DFT results

DFT (PBEsol) predicts that ordered InAl0.5Ga0.5BSb3 [P1, triclinic] has a bulk modulus B of 59 GPa.

DFT (PBEsol) gives Pt3Pd3Ag3CdIn2 [Cmm2, orthorhombic] a near-Fermi-level density of states (DOS, window half-width ≈ 0.4 eV) of 0.284 states/eV per atom, a G_H of 51.66 GPa, a Young's modulus E in the Hill approximation of 140.1 GPa, a Voigt-Reuss-Hill Poisson ratio ν_VRH of 0.356, a longitudinal acoustic velocity (polycrystalline average) of 4.157 km/s and a transverse wave speed c_T in a polycrystalline solid of 1.965 km/s.

B3LYP+SOC gives ordered Mg0.25Cd0.5Hg0.25S [I-42m, tetragonal] ((001)-plane biaxial strain: +0.5%) a calculated band gap of 2.4 eV.

HISS predicts that BaNb2O6 [C2/m] has a calculated band gap of 5.9 eV. When BaNb2O6 (C2221) is measured, the band gap is 3.84 eV (powder, diffuse reflectance).

DFT (PBEsol) gives Lu3TeS2 [P-3m1, trigonal] (at the lattice parameters of La3TeS2) a near-Fermi-level density of states (DOS, window half-width ≈ 0.2 eV) of 0.637 states/eV per atom, an orientationally averaged unscreened plasma frequency of 3.139 eV, an ω_p (basal plane) of 3.276 eV, a c-axis Drude plasma frequency of 2.848 eV, a mean ρ_0 × λ over crystal directions of 22.04 10⁻¹⁶ Ω m² and a ρ_0λ within the basal plane of 22.27 10⁻¹⁶ Ω m².

DFT (r2SCAN) gives ordered MgSiP1.5Sb0.5 [C2, monoclinic] a cell volume per atom of 23 Å³ per atom.

hybrid DFT (HSE06) predicts that NaLuTe2 [R-3m, rhombohedral] has a calculated minimum vertical band gap of 3.257 eV.

DFT (LDA) predicts that Zr3As [Pm-3n, cubic] has a cell volume per atom of 19 Å³ per atom.

DFT (LDA) gives SrAg2Se2 [I4/mmm] a cell volume per atom of 22 Å³ per atom.

PET-OMat-S (machine-learned potential) predicts that Rh2PdZn3 [P4/mmm, tetragonal] ((100)-plane biaxial strain: +0.5%) (remark: without LO-TO splitting) has a highest Γ-point phonon frequency of 213 cm-1.

DFT (r2SCAN) gives MoNi [P4/mmm, tetragonal] a near-Fermi-level density of states (DOS, window half-width ≈ 0.2 eV) of 1.079 states/eV per atom, a ⟨v_F⟩ of 3.930 10⁵ m/s, an orientationally averaged unscreened plasma frequency of 6.855 eV, an ω_p (basal plane) of 7.352 eV, a c-axis Drude plasma frequency of 5.733 eV and a mean ρ_0 × λ over crystal directions of 5.677 10⁻¹⁶ Ω m².

r2SCAN+rVV10 gives ordered CuIn0.5Ga0.5SeTe [C2, monoclinic] ((001)-plane biaxial strain: -1.5%) a strain energy per atom of 3.957 meV per atom and a mean in-plane stress (negative in compression) of -1.665 GPa.

r2SCAN+rVV10 predicts that W2OF8 [C2/m, monoclinic] ((001)-plane biaxial strain: +2.4%) has a strain energy per atom of 1.084 meV per atom and a mean in-plane stress (negative in compression) of 0.460 GPa.

DFT (PBEsol) gives CaMgO2 (calcium magnesium dioxide) [P4/nmm, tetragonal] a wavenumber of the lowest-lying optical phonon at the Brillouin zone centre (negative if imaginary) of -119.7 cm-1.

DFT (r2SCAN) gives MnN [I4/mmm] a cell volume per atom of 9 Å³ per atom.

AM05 gives ordered Sr0.5Ca0.5O [P4/mmm, tetragonal] a cell volume per atom of 15 Å³ per atom.

DFT (r2SCAN) predicts that Mg2CdHgTe4 [P3m1] (+1% biaxial strain in the (0001) plane) has a cell volume per atom of 35 Å³ per atom.

DFT (PBEsol) gives PdAg4Sn [C2/m, monoclinic] a bulk modulus B of 121 GPa.

MACE-MPA-0 (machine-learned potential) predicts that Na2AgAuTe2 [P-6m2] has a formation energy per atom of -0.5 eV atom⁻¹.

DFT (PBEsol) predicts that Ca2Mg3La [P4/mmm] has a formation energy per atom of -0.1 eV atom⁻¹.

DFT (r2SCAN) gives TaRuAl [Cmcm, orthorhombic] a near-Fermi-level density of states (DOS, window half-width ≈ 0.2 eV) of 0.362 states/eV per atom, an orientationally averaged unscreened plasma frequency of 3.734 eV and a mean ρ_0 × λ over crystal directions of 18.78 10⁻¹⁶ Ω m².

hybrid DFT (HSE06) predicts that V2MoPd [P4/nmm, tetragonal] (at the lattice parameters of V2MoAu) has a calculated band gap of 0.0 eV.

AM05 predicts that orthorhombic NiGe [Pnma] (+1.6% biaxial strain in the (010) plane) has a calculated band gap of 0.0 eV.

GFN1-xTB (tight binding) gives ordered AlP0.5As0.5 [P3m1, trigonal] ((0001)-plane biaxial strain: +1.2%) a strain energy per atom of 2.820 meV per atom and a mean in-plane stress (negative in compression) of 1.733 GPa.